Computed values

DFT-PBEsol run on Pd2MgCa2 [Immm, no. 71], (001)-plane biaxial strain: +1.6% finished: volume = 22.4 Å³ per atom
DFT-PBEsol run on Co4GaSn3 [Pmmm] finished: calculated band gap = 0.00 eV
DFT-PBEsol run on TaInTlKSe4 [I222, no. 23] (remark: without LO-TO splitting) finished: top optical phonon = 274 cm⁻¹
DFT (LDA) run on ZnCr6Si [P4/mmm, no. 123] finished: net moment = 0.00 μB per atom
PET-MAD-S 1.6 (machine-learned potential) run on dinickel boride (Ni2B) [I4/mcm, no. 140], (001)-plane biaxial strain: -1% finished: volume = 8.5 Å³ per atom [lab value: unstrained Ni2B (I4/mcm): volume 8.82 Å³/atom (diffraction)]
DFT-HSE06 run on In6N3PAs2 [P31m, no. 157] finished: volume = 21.0 Å³ per atom
DFT-PBEsol run on CoMn [Pm-3m, no. 221], (110)-plane biaxial strain: +3.6% finished: density of states within about 0.2 eV of the Fermi level = 0.916 states/eV per atom, mean Fermi velocity = 3.039 10⁵ m/s, spin polarisation near the Fermi level = 82.75 %, largest spin moment on one atom = 2.788 μB, energy relative to the unstrained cell = 34.74 meV/atom, mean in-plane stress, positive in tension = 12.85 GPa
DFT-HSE06 run on Cu2Sr2SiGe [P-6m2, no. 187] finished: bulk modulus = 56 GPa
DFT-r2SCAN run on CuRbCs4O2Te [P4/mmm, no. 123] (remark: doubtful) finished: mean electronic relative permittivity = 3.430, long-wavelength refractive index (mean over directions) = 1.852
DFT-PBEsol run on RhMoTa6 [Cmmm, no. 65] finished: density of states within about 0.2 eV of the Fermi level = 0.662 states/eV per atom, shear modulus (Hill average) = 80.62 GPa, Young's modulus (Hill average) = 216.5 GPa, Poisson's ratio (Hill average) = 0.343, longitudinal speed of sound in a polycrystal = 4.592 km/s, transverse speed of sound in a polycrystal = 2.245 km/s
rMS-RPBEl run on GaW2C [R3m, no. 160] finished: volume = 13.1 Å³ per atom
MACE-MPA-0 (machine-learned potential) run on BaLaNO [R3m], +1% biaxial strain in the (10-10) plane finished: lowest optical phonon at the zone centre (negative if imaginary) = 41.45 cm⁻¹
r2SCAN+D4 run on ZnHgMgSe3 [P3m1, no. 156] finished: mean electron mass = 0.09 electron masses
DFT-HSE06 run on GaInPSb [P21/m, no. 11], at the lattice parameters of InAlPSb finished: calculated band gap = 0.00 eV
DFT-PBEsol run on Mg6S2Te3Se [Cm] finished: lowest optical phonon at the zone centre (negative if imaginary) = 33.06 cm⁻¹, mean electronic relative permittivity = 5.136, long-wavelength refractive index (mean over directions) = 2.266
DFT-HSE06 run on AlRb2H5 [P4/mmm, no. 123], at the lattice parameters of Cs2AlH5 finished: calculated smallest direct gap = 3.426 eV
PET-MAD-S 1.6 (machine-learned potential) run on Sn2Ge3S2Te3 [Cm, no. 8] (remark: without LO-TO splitting) finished: top optical phonon = 259 cm⁻¹
HISS run on Pb3NbTi2Mg6 [C2/m, no. 12] finished: density of states within about 0.4 eV of the Fermi level = 0.333 states/eV per atom, energy of mixing from Mg2TiPb and Mg2NbPb in the P4/mmm structure = -1.260 meV/atom
MACE-MPA-0+D3(BJ) (machine-learned potential) run on HgI2 [Cmc21], at 0.5 GPa finished: volume = 36.3 Å³ per atom [lab value: HgI2 (Cmc21) at ambient pressure: volume 40.75 Å³/atom (diffraction)]
DFT-r2SCAN run on InGa5Sb5As [P3m1] (remark: without LO-TO splitting) finished: top optical phonon = 249 cm⁻¹
HSE12s run on BeZn2SeTe2 [P3m1] finished: calculated smallest direct gap = 1.979 eV
DFT-PBEsol run on Li3RbCsI5 [Cm, no. 8] (remark: without LO-TO splitting) finished: top optical phonon = 312 cm⁻¹
LC-ωPBE run on Hg5MgSe4Te2 [P3m1, no. 156], (0001)-plane biaxial strain: -1% finished: volume = 29.0 Å³ per atom
r2SCAN+rVV10 run on MoVS2Se2 [P-6m2, no. 187] finished: density of states within about 0.2 eV of the Fermi level = 0.265 states/eV per atom, spin polarisation near the Fermi level = -37.09 %, largest spin moment on one atom = 1.001 μB
r2SCAN+D3(BJ) run on GaYLaSi [F-43m, no. 216] finished: energy of formation = -0.57 eV per atom
DFT-HSE06 run on NbMnFe [Imma] finished: calculated band gap = 0.00 eV
PET-OMat-S+D3(BJ) (machine-learned potential) run on AlGa4N5 [I-4, no. 82] finished: volume = 11.3 Å³ per atom
DD-RSH-CAM run on calcite-type sodium nitrate finished: calculated band gap = 9.51 eV
HSE06+D3(BJ) run on PtSnTiSe6 [P3m1, no. 156], (0001)-plane biaxial strain: +3.6% finished: density of states within about 0.2 eV of the Fermi level = 0.134 states/eV per atom, energy relative to the unstrained cell = 26.48 meV/atom, mean in-plane stress, positive in tension = 5.218 GPa
TPSS run on MoFr2OI5 [I4mm, no. 107] (remark: not the ground state) finished: largest spin moment on one atom = 0.825 μB
PET-OMat-S (machine-learned potential) run on CaSrKRbSb2 [Pmm2, no. 25] finished: energy of mixing from RbKCa2Sb2 and RbKSr2Sb2 in the P4mm structure = 8.911 meV/atom
DFT-HSE06 run on NaSbSe2 [R-3m, no. 166], (11-20)-plane biaxial strain: +0.75% finished: lattice constant c = 21.32 Å, density = 4.816 g/cm³, mean distance to the nearest neighbour = 2.923 Å, shortest distance from Na to its first shell of neighbours = 3.049 Å, longest distance from Na to its first shell of neighbours = 3.073 Å, strain normal to the (11-20) plane = -0.400 % [lab value: unstrained NaSbSe2 (β, NaCl type, high-temperature modification, Fm-3m): density 4.73 g/cm³ (X-ray density)]